DFT results

[DFT-PBEsol] Nb2TaRu3 (P4/mmm): minimum optical phonon frequency ω_min at the Γ point (imaginary modes negative) = -78.62 cm⁻¹
[DFT-PBEsol] LaNi2Ge2 (I4/mmm): density ρ = 7.900 g cm⁻³, nearest-neighbor distance averaged over all atoms = 2.533 Å, unit-cell edge length a = 4.157 Å, unit cell dimension c = 9.771 Å, mean distance between the germanium site and the 5 closest atoms = 2.418 Å [measured: a = 4.186, c = 9.904 Å (ThCr2Si2-type body-centred tetragonal, 300 K, powder XRD)]